First-principles data

Formula  Space group  Case  Functional  Remark  V/N [Å³ per atom]  experiment
MgAl2O4 spinel  Fd-3m  -3% uniaxial strain along [111]  r2SCAN  -  9.2  unstrained MgAl2O4 (Fd-3m): volume 9.45 Å³/atom (diffraction)
MgPb4S5  R3m  -  r2SCAN  -  31.8  -
TiTaAl6  C2/m  -  r2SCAN  -  15.6  -
orthorhombic GeB  Iba2, #45  -  PET-OMAD-S (machine-learned potential)  -  13.3  -
Heusler YAu2In  Fm-3m, #225  -  SevenNet-l3i5 (machine-learned potential)  -  21.5  volume 20.47 Å³/atom (diffraction)
MnFe2Al3  P4/mmm  -  r2SCAN  -  12.2  -
BaPt3Ni2  P6/mmm  -  PBEsol  -  17.0  -
monoclinic Cu5Sn  P2/m, #10  -  PBEsol  -  13.0  -
F  Fmmm  at 2 GPa  HSE06+D3  doubtful: two programs disagree under rVV10  13.2  -
tetragonal Mo2ZrCN2  I4/mmm, #139  -  r²SCAN+SOC  -  11.0  -
rhombohedral SrIrCuZn  R3m, #160  -  optB88-vdW  -  21.6  -
tetragonal Ti2NiSi2  P4/mbm, #127  -  PBEsol  -  13.6  -
GeBi2Te4  R-3m  -1.5% uniaxial strain along [0001]  LDA  -  30.5  unstrained GeBi2Te4 (R-3m): volume 29.61 Å³/atom (diffraction)
tetragonal Au3ZnGa2  P4/mmm, #123  -  MACE-MPA-0 (machine-learned potential)  -  17.4  -
trigonal HfZrS2Te2  P3m1, #156  -  optB88-vdW  -  27.5  -
ZnSiO3 ilmenite  -  -  PBEsol  -  9.0  ZnSiO3 (C2/c): volume 11.05 Å³/atom (diffraction)